Calculated properties

[GGA-PBEsol] CsSnF3 (space group R3c, No. 161): volume = 22 Å³ per atom; vs experiment: CsSnF3 (P21/c): volume = 22.72 Å³/atom (296 K, diffraction)
[HSE06] AlBAs2 (space group P-4m2, No. 115), -0.5% (001) biaxial strain: computed band gap = 1.3 eV
[r²SCAN] Ag2ZnSiS4 (space group Pc, No. 7): static dielectric constant = 9
[SCAN] BaSrBiSbO6 (space group R3): volume = 15 Å³ per atom
[LDA] Cs2GeP2 (space group Ibam, No. 72): computed band gap = 1.0 eV
[LC-ωPBE+SOC] Pb2CdS2Se (space group Cm, No. 8): computed band gap = 4.9 eV
[rigid-ion Morse (force field)] ordered Mg0.75Zn0.25O (space group R-3m, No. 166), +1.6% uniaxial deformation along [1-100]: volume = 9 Å³ per atom
[r²SCAN] Y2In3Ga3P8 (space group P3m1, No. 156): electron effective mass = 0.19 electron masses